Simulation summary

At the PBEsol level, a freestanding sheet of thallium gallium disulfide (TlGaS2) (in-plane strain: +1%, biaxial) (remark: doubtful) shows an electron affinity of 5.5 eV.
At the PBEsol level, rhombohedral PdZnPb2O6 (space group R3) shows an elastic constant C44 of 25.75 GPa, a Poisson's ratio (Hill average) of 0.354, a longitudinal speed of sound in a polycrystal of 4.206 km/s, a transverse speed of sound in a polycrystal of 1.999 km/s and an elastic Debye temperature of 287.7 K.
At the PET-MAD-S 1.6 (machine-learned potential) level, orthorhombic LaPt2GeSn (space group Pmm2) shows a lowest optical phonon at the zone centre (negative if imaginary) of -39.26 cm⁻¹.
At the LDA level, rhombohedral PbCdTe2 (space group R-3m) (under biaxial strain of +1.5% in the (0001) plane, other dimensions fixed) shows an energy relative to the unstrained cell of 4.808 meV/atom and a mean in-plane stress, positive in tension of 1.728 GPa.
At the r2SCAN level, Ti2Si3C5 (space group R3m) (remark: doubtful: it includes the strain energy of another functional's geometry) shows a formation energy of 0.3 eV per atom.
At the PW91 level, a freestanding sheet of Bi3SbTe6 (remark: doubtful: it includes the strain energy of another functional's geometry) shows a formation energy of -0.2 eV per atom.
According to PBE, B1 calcium sulfide has a computed smallest direct gap of 3.209 eV. In experiments on it, the smallest direct gap is 5.34 eV (NaCl type, single crystal, 2 K, direct gap at X point).
At the PBE level, rhombohedral ordered Hg0.2Cd0.4Zn0.4S (space group R3m) shows a lattice constant a of 4.053 Å, a lattice constant c of 50.21 Å, a density of 4.996 g/cm³, a mean distance to the nearest neighbour of 2.444 Å, a shortest distance from Cd to its first shell of neighbours of 2.533 Å and a longest distance from Cd to its first shell of neighbours of 2.557 Å.
At the WC level, hexagonal NiCu (space group P-6m2) shows a computed band gap of 0.0 eV.
At the PBE level, trigonal K3AgCr2O8 (space group P-3m1) (remark: doubtful) shows a hole mass (harmonic mean over directions) of 4.746 m_e.
According to PBE+D3, trigonal ordered Ga0.5Al0.5As0.5Sb0.5 (space group P3m1) has a computed smallest direct gap of 0.280 eV.
At the r2SCAN level, rhombohedral HfTi3TaN5 (space group R3m) shows a density of states within about 0.2 eV of the Fermi level of 0.390 states/eV per atom.
According to r2SCAN, trigonal ordered Mg0.5Zn0.5O (space group P3m1) has a formation energy of -2.2 eV per atom.
At the HSE06 level, In5AlSb2As4 (space group Pmm2) shows a computed band gap of 0.5 eV.
At the r2SCAN level, hexagonal ordered Sn0.25Ge0.75 (space group P63mc) ([0001] axis strained by +3%, remaining dimensions unchanged) shows a mean distance to the nearest neighbour of 2.536 Å, a shortest distance from Ge to its first shell of neighbours of 2.495 Å and a longest distance from Ge to its first shell of neighbours of 2.729 Å.
At the PBE level, orthorhombic Tl5RbCl5Br (space group Pmmm) ((001) in-plane biaxial strain of -1.6%) shows an electron effective mass of 0.37 electron masses.
At the PBEsol level, a freestanding sheet of Al3Se2S (remark: doubtful) shows a hole mass (harmonic mean over directions) of 2.668 m_e.
According to HSE06@PBE, orthorhombic ordered MoS1.5Se0.5 (space group Pmn21) ((010) in-plane biaxial strain of +3%) has a computed band gap of 0.8 eV. Experimentally, MoS1.5Se0.5 (alloy, P63/mmc) has an optical gap of 1.79 eV (1 layer, photoluminescence).
According to PBEsol, Co6ZrSiGe5 (space group P6mm) (at 10 GPa) has a density of states within about 0.4 eV of the Fermi level of 0.649 states/eV per atom.
At the PET-OMat-S (machine-learned potential) level, Fe4Co3Pt (space group Cmmm) (remark: without LO-TO splitting) shows a highest zone-center phonon of 274 cm⁻¹.
According to PBE+D3(BJ), TiMo2PtS8 (space group P3m1) (+1% biaxial strain in the (0001) plane) has a volume of 18 Å³ per atom.
At the PBE+U level, Ba2FeInF9 (space group P21) shows a formation energy of -3.4 eV per atom.
According to vdW-DF-cx, zinc blende gallium arsenide (+1% [111] uniaxial strain) has a volume of 24 Å³ per atom. Measurements on unstrained GaAs (F-43m) find a volume of 22.59 Å³/atom (diffraction).
According to PBE, rhombohedral BaMgC2O6 (space group R-3m) ((10-10) in-plane biaxial strain of +2.25%) has a strain normal to the (10-10) plane of -1.268 %.
At the LAK level, hexagonal TaCrN2 (space group P-6) shows a density of states within about 0.4 eV of the Fermi level of 0.364 states/eV per atom, a spin polarisation near the Fermi level of 41.18 % and a largest spin moment on one atom of 1.961 μB.
According to MACE-MPA-0 (machine-learned potential), monoclinic aluminum tantalate (AlTaO4) (space group P2/c) has a volume of 10 Å³ per atom. When AlTaO4 (C2/m) is measured, the volume is 11.73 Å³/atom (diffraction).
According to optB86b-vdW, monoclinic HfSeTe (space group P21/m) (remark: doubtful: it includes the strain energy of another functional's geometry) has an energy relative to the P3m1 order of 4.595 meV/atom.
According to PBE+D3(BJ), trigonal Hf2ZrS6 (space group P-3m1) (remark: without LO-TO splitting) has a highest zone-center phonon of 349 cm⁻¹.
At the MS2 level, orthorhombic ZrTi2N3 (space group Cmcm) (remark: doubtful: it includes the strain energy of another functional's geometry) shows a formation energy of -1.8 eV per atom.
At the HSE06@PBE level, monoclinic In2GeSiO7 (space group Cm) ((100) in-plane biaxial strain of -1.6%) shows a computed band gap of 4.3 eV.
According to MACE-MPA-0 (machine-learned potential), Cu2AlGaO4 (space group P-3m1) (-2% biaxial strain in the (0001) plane) has an energy relative to the unstrained cell of 7.712 meV/atom and a mean in-plane stress, positive in tension of -6.018 GPa.
According to PBE+U, YCoWO6 (space group P-31c) has a largest spin moment on one atom of 0.000 μB.